Calculated properties

r2SCAN+rVV10 predicts that the (100) surface of InAlN2 (space group Pna21) has a depth of the conduction band minimum below the vacuum level in semilocal DFT of 3.85 eV and an IE (semilocal DFT) of 5.89 eV.
r2SCAN+U predicts that the (2-12) triclinic NiAsO₃ surface (space group P1) (remark: from the mean of two faces 1.0 eV apart) has a depth of the conduction band minimum below the vacuum level in semilocal DFT of 3.86 eV and an IE (semilocal DFT) of 7.02 eV.
r2SCAN+rVV10 gives the (11-1) monoclinic Zn₂Si₂As₃P surface (space group C2) a depth of the conduction band minimum below the vacuum level in semilocal DFT of 3.97 eV and an IE (semilocal DFT) of 5.29 eV.
r2SCAN+rVV10 predicts that the (0001) surface of MgC2S2O6F6 (space group R-3) has a depth of the conduction band minimum below the vacuum level in semilocal DFT of 0.65 eV and an IE (semilocal DFT) of 8.32 eV.
r2SCAN+rVV10 predicts that the (110) NaAlSi₂O₆ jadeite surface has a depth of the conduction band minimum below the vacuum level in semilocal DFT of 1.57 eV and an IE (semilocal DFT) of 7.95 eV.
r2SCAN+rVV10 gives the (010) wurtzite-derived Zn₃MoN₄ surface a depth of the conduction band minimum below the vacuum level in semilocal DFT of 3.27 eV and an IE (semilocal DFT) of 5.73 eV.
r2SCAN+rVV10 gives the (110) stannite-type CuZn₂GaSe₄ surface a depth of the conduction band minimum below the vacuum level in semilocal DFT of 4.29 eV and an IE (semilocal DFT) of 5.35 eV.
r2SCAN+rVV10 gives the (100) orthorhombic BiSbS₃ surface (space group Pnma) a depth of the conduction band minimum below the vacuum level in semilocal DFT of 4.32 eV and an IE (semilocal DFT) of 5.57 eV.
r2SCAN+rVV10 gives the (010) surface of Na3VO4 (space group Pmn21) (remark: about 0.4 eV less on a face of like energy) a depth of the conduction band minimum below the vacuum level in semilocal DFT of 1.06 eV and an IE (semilocal DFT) of 5.54 eV.
r2SCAN gives the (110) tetragonal BaLaH₅ surface (space group I4₁md) (remark: a learned potential puts a cut that couldn't be used 0.11 J/m² lower; the crystal distorts in a learned potential) a depth of the conduction band minimum below the vacuum level in semilocal DFT of 2.11 eV and an IE (semilocal DFT) of 4.18 eV.
r2SCAN predicts that the (100) orthorhombic LaLuO₃ surface has a depth of the conduction band minimum below the vacuum level in semilocal DFT of 0.91 eV and an IE (semilocal DFT) of 5.60 eV.
r2SCAN+rVV10 gives the (110) surface of Mg2SnGeP4 (space group I-4) a depth of the conduction band minimum below the vacuum level in semilocal DFT of 3.78 eV and an IE (semilocal DFT) of 5.61 eV.
r2SCAN+U+rVV10 gives the (110) inverse trirutile Cr₂TeO₆ surface a depth of the conduction band minimum below the vacuum level in semilocal DFT of 5.12 eV and an IE (semilocal DFT) of 7.27 eV.
r2SCAN+rVV10 predicts that the (110) GaAs surface has a depth of the conduction band minimum below the vacuum level in semilocal DFT of 4.09 eV and an IE (semilocal DFT) of 5.12 eV. Measurements on it find an electron affinity of 4.07 eV (single crystal, (110) face, photoelectric threshold minus gap) and an ionisation energy of 5.5 eV (zinc blende, single crystal, (110) face, cleaved in UHV).
r2SCAN+rVV10 predicts that the (110) chalcopyrite AgGaTe₂ surface has a depth of the conduction band minimum below the vacuum level in semilocal DFT of 4.35 eV and an IE (semilocal DFT) of 5.13 eV.
r2SCAN+rVV10 gives the (0001) CdI2-type ZrSe₂ surface a depth of the conduction band minimum below the vacuum level in semilocal DFT of 5.29 eV and an IE (semilocal DFT) of 5.98 eV. In the lab, ZrSe2 (P-3m1) shows an electron affinity of 5.02 eV ((001) face, photoemission threshold minus known band gap) and an ionisation energy of 6.12 eV (single crystal, (001) face, photoemission).
r2SCAN+rVV10 predicts that the (100) surface of ErGaF6 (space group Fm-3m) (remark: about 1.3 eV less on a face of like energy; 4f levels left out) has a depth of the conduction band minimum below the vacuum level in semilocal DFT of 4.17 eV and an IE (semilocal DFT) of 11.63 eV.
r2SCAN gives the (010) monoclinic TbMg₄O(BO₃)₃ surface (space group Cm) (remark: from the mean of two faces 0.9 eV apart; a learned potential puts a cut that couldn't be used 0.34 J/m² lower; the crystal distorts in a learned potential; 4f levels left out) a depth of the conduction band minimum below the vacuum level in semilocal DFT of 2.26 eV and an IE (semilocal DFT) of 7.10 eV.
r2SCAN+rVV10 predicts that the (100) surface of Zr2O(PO4)2 (space group Cmce) has a depth of the conduction band minimum below the vacuum level in semilocal DFT of 3.27 eV and an IE (semilocal DFT) of 8.17 eV.
r2SCAN+rVV10 predicts that the (010) monoclinic Li₂In₂SiS₆ surface (space group Cc) (atoms: as cut, against: water) has a depth of the conduction band minimum below the vacuum level in semilocal DFT of 3.78 eV.
r2SCAN+rVV10 gives the (010) orthorhombic LiGaO₂ surface (space group Pna2₁) a depth of the conduction band minimum below the vacuum level in semilocal DFT of 3.28 eV and an IE (semilocal DFT) of 7.22 eV.
r2SCAN+rVV10 predicts that the (110) triclinic Bi₄O₇ surface (space group P-1) has a depth of the conduction band minimum below the vacuum level in semilocal DFT of 3.20 eV and an IE (semilocal DFT) of 4.89 eV.
r2SCAN+rVV10 predicts that the (001) tetragonal Ag₂HgSiTe₄ surface (space group I-42m) (remark: about 0.5 eV more on a face of like energy) has a depth of the conduction band minimum below the vacuum level in semilocal DFT of 4.35 eV and an IE (semilocal DFT) of 4.69 eV.
r2SCAN+rVV10 predicts that the (110) tetragonal Cs₂HgGeTe₄ surface (space group I-42m) (remark: about 2.0 eV more on a face of like energy) has a depth of the conduction band minimum below the vacuum level in semilocal DFT of 2.54 eV and an IE (semilocal DFT) of 3.12 eV.
r2SCAN+rVV10 gives the (010) orthorhombic Na₂Ca₂(CO₃)₃ surface (space group Amm2) (remark: a learned potential puts a cut that couldn't be used 0.07 J/m² lower) a depth of the conduction band minimum below the vacuum level in semilocal DFT of 0.22 eV and an IE (semilocal DFT) of 5.55 eV.
r2SCAN+rVV10 gives the (100) surface of Ag3SbTe2S2 (space group C2) a depth of the conduction band minimum below the vacuum level in semilocal DFT of 4.73 eV and an IE (semilocal DFT) of 5.27 eV.
r2SCAN+rVV10 gives the (110) cubic Ga₇AlAs₈ surface (space group F-43m) a depth of the conduction band minimum below the vacuum level in semilocal DFT of 3.88 eV and an IE (semilocal DFT) of 5.19 eV.
r2SCAN+rVV10 gives the (023) pseudobrookite CoTi₂O₅ surface (remark: about 0.4 eV less on a face of like energy) a depth of the conduction band minimum below the vacuum level in semilocal DFT of 4.30 eV and an IE (semilocal DFT) of 5.59 eV.
r2SCAN predicts that the (01-12) surface of CaHgO2 (space group R-3m) has a depth of the conduction band minimum below the vacuum level in semilocal DFT of 2.75 eV and an IE (semilocal DFT) of 5.57 eV.
r2SCAN+rVV10 predicts that the (110) monoclinic ZnSnSbP surface (space group Cc) (remark: from the mean of two faces 0.4 eV apart; about 0.4 eV more on a face of like energy; a learned potential puts a cut that couldn't be used 0.05 J/m² lower) has a depth of the conduction band minimum below the vacuum level in semilocal DFT of 3.83 eV and an IE (semilocal DFT) of 4.42 eV.
r2SCAN+rVV10 gives the (100) monoclinic Zn₂TeO₅ surface (space group C2/c) a depth of the conduction band minimum below the vacuum level in semilocal DFT of 5.70 eV and an IE (semilocal DFT) of 7.64 eV.
r2SCAN+rVV10 predicts that the (001) tetragonal SnBrF surface (space group P4/nmm) (remark: the crystal distorts in a learned potential) has a depth of the conduction band minimum below the vacuum level in semilocal DFT of 4.64 eV and an IE (semilocal DFT) of 6.83 eV.